Simulation summary

With vdW-DF-C09, we obtain for BaMnWO6 (P312) a magnetic moment of 0.33 Bohr magnetons per atom. Calculations on ZrNiCuSi₂ (I4̄m2, tetragonal) with LDA yield a V/N of 13.4 Å³/atom. Calculations on SnGeSi₆ (I4̄, tetragonal) with HSE06 yield a cell parameter a of 5.601 Å, a unit cell dimension c of 11.17 Å, a mass per unit volume of 3.410 g cm⁻³, a mean nearest-neighbour distance of 2.387 Å, a shortest center-to-vertex distance in the Sn coordination polyhedron of 2.559 Å and a distance from Sn to its farthest first-shell neighbor of 2.559 Å. With PET-OMat-S (machine-learned potential), we obtain for Pt₅Ni₄Au (P4/mmm, tetragonal) (remark: without LO-TO splitting) a highest optical phonon frequency at Γ of 235 cm^-1. Calculations on PbZnSSe (R3̄m, rhombohedral) with r2SCAN yield a mass per unit volume of 7.134 g cm⁻³, a mean nearest-neighbour distance of 2.763 Å, a cell parameter a of 3.940 Å, a unit cell dimension c of 39.85 Å and a mean Zn-site bond distance (CN = 6) of 2.672 Å. With HSE06, we obtain for Ta6IrRh (Pm-3) a frequency of the lowest Γ-point optical mode (negative values denote imaginary frequencies) of 93.10 cm^-1. Calculations on HfTiAsSb (P6₃mc, hexagonal) with HSEsol yield a density of states within about 0.2 eV of the Fermi energy of 0.373 states/eV per atom. With LDA, we obtain for TaCoSe₅ (Cmcm, orthorhombic) a density of states within about 0.4 eV of the Fermi energy of 0.699 states/eV per atom. Calculations on RuNi₃GeSi₃ (R3, rhombohedral) with PBEsol yield a V/N of 11.8 Å³/atom. Calculations on SrPb₂SnTe₃S (Pm, monoclinic) with HSE06 yield a calculated band gap E_g of 1.11 eV. With r2SCAN, we obtain for karrooite (magnesium dititanate) (Cmcm, orthorhombic) (-0.8% (010) biaxial strain) a distance from O to its farthest first-shell neighbor of 2.188 Å and a relative change in the (010) interplanar spacing of 0.682 %. Calculations on Bi₂OS₂ (P4/nmm, tetragonal) with DD-PBE0 yield a calculated band gap E_g of 1.20 eV. Experiment gives it a band gap of 0.99 eV (tetragonal layered, CeOBiS2 type, powder, diffuse reflectance). Calculations on Lu₃O (P6₃/mcm, hexagonal) (-0.8% (101̄0) biaxial strain) with PET-OMat-S (machine-learned potential) yield a strain energy of 1.088 meV per atom and a direction-averaged in-plane stress σ_ip (positive for tension) of -1.045 GPa. With MACE-MPA-0 (machine-learned potential), we obtain for Hf2TaCoSi4 (Pmm2) a frequency of the lowest Γ-point optical mode (negative values denote imaginary frequencies) of 45.29 cm^-1. Calculations on Sc₂CrAg (P4/mmm, tetragonal) with SevenNet-0 (machine-learned potential) yield an elastic stiffness c44 of 6.91 GPa, an isotropic Poisson ratio (VRH) of 0.413, a longitudinal wave speed c_L in a polycrystal of 4.218 km/s, a shear sound speed (polycrystalline) of 1.620 km/s and a Debye temperature (elastic) of 205.6 K. With r²SCAN+rVV10, we obtain for PdNb₂Te₆ (C2/m, monoclinic) (uniaxially strained by -4.5% along [010]) a density of states within about 0.2 eV of the Fermi energy of 0.209 states/eV per atom, a strain energy of 15.47 meV per atom and a uniaxial normal stress (compression negative) of -4.360 GPa. Calculations on Cd3Be2Te5 (Imm2) with PET-OMat-S (machine-learned potential) (remark: without LO-TO splitting) yield a highest optical phonon frequency at Γ of 430 cm^-1. With r2SCAN, we obtain for Mo₂VSi₂ (P4/mbm, tetragonal) (+2.4% (001) biaxial strain) a density of states within about 0.2 eV of the Fermi energy of 0.778 states/eV per atom, a strain energy of 16.11 meV per atom and a direction-averaged in-plane stress σ_ip (positive for tension) of 7.750 GPa. With rVV10, we obtain for InBi₂Se₄ (R3̄m, rhombohedral) a density of states within about 0.2 eV of the Fermi energy of 0.608 states/eV per atom, a G_Hill of 14.91 GPa, an isotropic Young's modulus in the Voigt–Reuss–Hill (VRH) scheme of 39.89 GPa, an elastic stiffness c11 of 66.70 GPa, an elastic stiffness c12 of 31.85 GPa and an elastic stiffness c13 of 31.68 GPa. With PBEsol, we obtain for BaFeSb₂O₆ (R3, rhombohedral) a bulk modulus K of 50 GPa. With rVV10, we obtain for Ag2MnGeS4 (I-4) (spins parallel) a V/N of 22.6 Å³/atom. With LDA, we obtain for FeCo4Pt6Rh (Pmm2) a calculated band gap E_g of 0.00 eV. With HSE06, we obtain for CaAu₄Sb₂ (R3̄m, rhombohedral) (remark: doubtful: it includes the strain energy of another functional's geometry) a formation energy of -0.33 eV atom⁻¹. With r²SCAN+rVV10, we obtain for Nb3NiO8 (Cm) (on the lattice of V3NiO8) (remark: doubtful: a control may not isolate what it is meant to, or may not be quite as described) a magnetic moment of 0.08 Bohr magnetons per atom.